{"compound": "wurtzite GeSi", "method": "r2SCAN meta-GGA", "volume per atom [Å³/atom]": 21.3}
{"compound": "pyrochlore Lu2O7V2", "system": "+2.4% [110] uniaxial strain", "method": "r2SCAN+D3(BJ)", "volume per atom [Å³/atom]": 11.0}
{"compound": "tetragonal AsCu3S4", "system": "+3% [100] uniaxial strain", "method": "GGA-PBEsol", "volume per atom [Å³/atom]": 17.9, "experiment": "unstrained AsCu3S4 (Pmn21): volume = 18.37 Å³/atom (diffraction)"}
{"compound": "Ba2LuO6P", "space_group": "Fm-3m", "system": "(001) in-plane biaxial strain of +1.6%", "method": "optPBE-vdW", "volume per atom [Å³/atom]": 13.2}
{"compound": "As4GeHg2Si", "space_group": "I-4", "system": "+2% [001] uniaxial strain", "method": "PBEsol+D3", "volume per atom [Å³/atom]": 24.0}
{"compound": "Tl2SnZn2Te4", "space_group": "C2/m", "method": "GGA-PBEsol", "volume per atom [Å³/atom]": 30.2}
{"compound": "Sc2Sn", "space_group": "P63/mmc", "method": "r2SCAN+SOC", "volume per atom [Å³/atom]": 22.5}
{"compound": "Ba2CuIr", "space_group": "R3m", "system": "under an applied pressure of 1 GPa", "method": "HSE03+SOC", "volume per atom [Å³/atom]": 33.9}